DFT results

## cubic Ti3Cu (Pm-3n, #223)
LAK results
remark: doubtful: the average over energy may be far from the value at the Fermi level itself, and can even change the other way
density of states within about 0.2 eV of the Fermi level: 1.168 states/eV per atom

## orthorhombic Cu6AlGa (Pmm2, #25), on the lattice of Cu6AlSn
optB88-vdW results
density of states within about 0.2 eV of the Fermi level: 0.332 states/eV per atom

## monoclinic SrVAs2 (P2_1/c, #14)
vdW-DF-cx results
net moment: 0.25 μB/atom

## monoclinic HfWO5 (Pm, #6)
DFT (PBEsol) results
calculated band gap: 0.46 eV

## tetragonal VGe2 (I4/mmm, #139), at 3 GPa
PET-OMAD-S (machine-learned potential) results
remark: without LO-TO splitting
top optical phonon: 250 cm-1

## cubic Mg6Ni3Cu2Zn2 (I-43m, #217)
DFT (PBE) results
net moment: 0.00 μB/atom

## rhombohedral Ga5P3As2 (R3m, #160)
PET-OMat-S (machine-learned potential) results
energy of formation: -0.37 eV/atom

## rhombohedral In2Ga2AlN5 (R3m, #160), +1% uniaxial strain along [11-20]
DFT (LDA) results
volume: 10.3 Å³/atom

## orthorhombic AgTaW2 (Cmm2, #35)
PET-OMat-S (machine-learned potential) results
remark: without LO-TO splitting
top optical phonon: 189 cm-1

## rhombohedral WMoN (R3m, #160), at 4.5 GPa
DFT (PBEsol) results
volume: 11.7 Å³/atom

## tetragonal NbO2 (I4/mmm, #139)
DFT (PBEsol) results
volume: 13.3 Å³/atom
lab value: NbO2 (I41/a): volume = 11.59 Å³/atom (diffraction)

## defect chalcopyrite ZnGa2Se4 (I-4, #82)
DFT (PBE) results
remark: without LO-TO splitting
top optical phonon: 241 cm-1
lab value: highest zone-centre phonon = 259 cm⁻¹ (room-temperature Raman)

## trigonal Au2CuIn3Sn6 (P3m1, #156)
PET-OMat-S (machine-learned potential) results
energy of formation: -0.03 eV/atom

## orthorhombic Pd2Pt3Ni3 (Pmmm, #47)
EAM (force field) results
lowest optical phonon at the zone centre (negative if imaginary): 86.78 cm⁻¹

## rhombohedral Ti4VCN4 (R3m, #160)
WC results
density of states within about 0.2 eV of the Fermi level: 0.464 states/eV per atom

## tetragonal LiMg6InO8 (P4/mmm, #123), -0.75% biaxial strain in the (110) plane
MACE-MPA-0 (machine-learned potential) results
energy relative to the unstrained cell: 1.172 meV/atom
mean in-plane stress, positive in tension: -2.499 GPa